compound; space group; case; expt.; theory; remark; result
CaAg4As2; R-3m, rhombohedral; -; -; MACE-MPA-0 (machine-learned potential); -; energy of formation -0.29 eV per atom
AlB2N3; Cmcm; -; -; rev-vdW-DF2; -; mean electron mass 0.59 electron masses
Al4PN3; P-43m, cubic; -; -; PET-OMat-S (machine-learned potential); without LO-TO splitting; top optical phonon 561 cm⁻¹
TiRu; Pm-3m, cubic; external pressure of 3 GPa; TiRu (Pm-3m) at ambient pressure: volume 14.42 Å³/atom (diffraction); GGA-PBE; -; volume 14.5 Å³ per atom